Simulation summary

With GW (G0W0@PBE), we obtain for rock-salt GaN a calculated electronic band gap of 1.53 eV. When GaN (wurtzite, P63mc) is measured, the band gap is 3.4 eV (optical).
Calculations on BiSbSe₃ [R3m] with PET-OMAD-S+D3(BJ) (machine-learned potential) yield a stiffness matrix element C44 of 41.83 GPa.